formula  symmetry  system  functional  remark  result  expt.
TiMo2S6  -  sheet  PBEsol  -  near-Fermi-level density of states (DOS, window half-width ≈ 0.2 eV) 0.230 states/eV per atom  -
Mg3FeB8  Cmmm  (001) biaxial strain, ε = +0.5%  PBE  -  near-Fermi-level density of states (DOS, window half-width ≈ 0.4 eV) 0.315 states/eV per atom; near-EF spin polarization -4.47 %; largest single-site spin moment (m_max) 1.625 Bohr magnetons; strain energy 0.525 meV atom⁻¹; avg. in-plane stress (+ = tension) 1.790 GPa  -
Si7Ge3Sn4  R3m  (10-10) biaxial strain, ε = +3%  r2SCAN  -  near-Fermi-level density of states (DOS, window half-width ≈ 0.4 eV) 0.128 states/eV per atom  -
Sr2CaRu3O9  Cmmm  -  PBEsol  -  computed band gap 0.00 eV  -
thortveitite-type Mg2As2O7  C2/m  (001) biaxial strain, ε = +1%  PBE  -  strain energy 0.966 meV atom⁻¹; avg. in-plane stress (+ = tension) 1.383 GPa  -
Cd3MgTe2Se2  Pm  -  PET-OMAD-S (machine-learned potential)  -  Hill shear modulus 13.18 GPa; aggregate Young's modulus Y (VRH) 35.89 GPa  -
SrAl2ZrO6  Imm2  -  HSE06@PBE  -  computed minimum direct band gap 5.467 eV  -
ZrPdS4  P2/m  -  r2SCAN+rVV10  -  computed band gap 0.32 eV  -
Cs3RbLi2In2I12  R3m  -  rev-vdW-DF2  doubtful: it includes the strain energy of another functional's geometry  heat of formation -1.36 eV per atom  -
Li2SnN2  P-3m1  -  PBEsol  -  lowest zone-center optical phonon frequency (negative if imaginary) 255.1 cm-1; ε∞ (isotropic average) 6.271; directionally averaged long-wavelength refractive index 2.504; birefringence (ne − no) -0.306  -
MoAs  P6_3/mmc  -  PBE  -  near-Fermi-level density of states (DOS, window half-width ≈ 0.2 eV) 0.537 states/eV per atom; average band velocity magnitude at EF 5.000 10⁵ m/s  -
RuNi3Si8  Cmmm  -  PBEsol  -  heat of formation -0.45 eV per atom  -
wurtzite GaP  P6_3mc  -  PBEsol  -  computed band gap 1.29 eV  GaP (P63mc): band gap = 2.19 eV (nanostructure, film, 10 K, photoluminescence excitation)
Li2SrGa2  I4/mmm  -  PBE  -  near-Fermi-level density of states (DOS, window half-width ≈ 0.2 eV) 0.310 states/eV per atom; Hill shear modulus 17.20 GPa; aggregate Young's modulus Y (VRH) 43.31 GPa; C11 77.66 GPa; C12 -8.46 GPa; C13 18.29 GPa  -
Ba2ZrTiO6  Pmm2  +1.5% uniaxial strain along [001], other dimensions held  r2SCAN  -  computed minimum direct band gap 3.226 eV  -
quartz (SiO2)  P3_221  (0001) biaxial strain, ε = +1%  PET-OMAD-S (machine-learned potential)  -  lowest zone-center optical phonon frequency (negative if imaginary) 118.6 cm-1  -
Zr3Si3N8  R3  -  PBE  -  harmonic average of the effective mass of holes over crystal directions 1.425 mₑ  -
RbKNb2O6  P4/mmm  [001] axis strained by +1.6%, remaining dimensions unchanged  B3LYP  -  computed band gap 3.09 eV  -
ordered Mg0.5Zn0.5O  R-3m  -  PBEsol  -  vt (polycrystal) 4.030 km s⁻¹; Debye temperature derived from elastic moduli 630.8 K  -
Sr2TiFeO6  P4/mmm  using the Sr2RuFeO6 cell parameters  PBEsol  -  average distance from each atom to its closest neighbor 2.066 Å; ⟨d⟩ from the Ti site to its 6 NNs 1.944 Å  -
PdNi7Ge7Si  Pm  (001) biaxial strain, ε = +0.8%  PBE  -  near-Fermi-level density of states (DOS, window half-width ≈ 0.4 eV) 0.343 states/eV per atom; strain energy 1.118 meV atom⁻¹; avg. in-plane stress (+ = tension) 1.638 GPa  -
MnPt3  P4/mmm  -  PBE  not the ground state  heat of formation -0.35 eV per atom  -
MgSnO3  R3m  -  PBE  doubtful: the cell is unstable against strain in DFT  C11 187.6 GPa; C12 90.86 GPa; C13 53.96 GPa; C33 176.7 GPa; C44 -67.02 GPa  -
WGeSi  Cmcm  uniaxial strain ∥ [100]: +0.8%  SCAN  -  strain energy 1.170 meV atom⁻¹; uniaxial normal stress (compression negative) 3.368 GPa  -
6H-SiC  -  input structure in space group P63mc  non-SCC DFTB (tight binding)  -  volume 10.5 Å3/atom  volume = 10.36 Å³/atom (6-layer polytype, diffraction)
TaNbO5  Pmc2_1  (001) biaxial strain, ε = -0.75%  r2SCAN  -  distance from tantalum to the furthest atom in its first coordination sphere 2.046 Å; strain component in the direction normal to (001) 0.793 %  -
ordered Ge2.5Si0.5N4  F-43m  (111) biaxial strain, ε = +2%  PBE  -  strain energy 13.25 meV atom⁻¹; avg. in-plane stress (+ = tension) 10.51 GPa  -
KMnH3  Pm-3m  -  LDA (VWN)  -  net spin moment 0.77 μB/atom  -
nevskite (BiSe)  P-3m1  +1.5% biaxial strain in the (0001) plane  PBE+D3(BJ)  -  strain energy 2.904 meV atom⁻¹; avg. in-plane stress (+ = tension) 1.119 GPa  -
HfCrN2  P4/mmm  on the lattice of TiCrN2  PBEsol  -  net spin moment 0.60 μB/atom  -
BaPbHf2O6  P4/mmm  -  PBEsol  -  heat of formation -3.03 eV per atom  -
Rb4CuPBr3  P-6m2  -  PBE  -  net spin moment 0.01 μB/atom  -